DFT results

Task: estimate the r²SCAN+rVV10 result for Cu₃Nb₂S₈ [P3̄m1].
Answer: largest atomic spin magnetic moment 0.337 μ_B

Q: What does HSE06 give for U₂Ni₂In [P4/mbm]?
A: The DOS within ~0.2 eV of EF is 0.535 states/eV per atom, the spin polarization around the Fermi energy is 26.31 % and the largest atomic spin magnetic moment is 1.927 μ_B.

Q: What does r²SCAN+D3(BJ) give for C14H8Fe2N6O4S4 [P-1] (at 2 GPa)?
A: The volume is 11 A^3/atom.
Experimentally, C14H8Fe2N6O4S4 (P-1) at ambient pressure has a volume of 12.81 Å³/atom (273 K, diffraction).

Task: estimate the PBEsol result for Co₂PdPtMn₈ [C2/m] (remark: doubtful).
Answer: volume 12 A^3/atom

Q: What does PBEsol give for ZnGeH₆ [R3̄]?
A: The volume is 10 A^3/atom.

Q: What does PBE0 give for InGa₃PSb₃ [Amm2]?
A: The theoretical band gap is 1.3 eV.

Task: estimate the r2SCAN result for GaB4As3P2 [R3m].
Answer: DOS within ~0.2 eV of EF 0.093 states/eV per atom

Task: estimate the HSE06 result for SrRuO3 [P63mc] (at 15 GPa).
Answer: DOS within ~0.2 eV of EF 0.475 states/eV per atom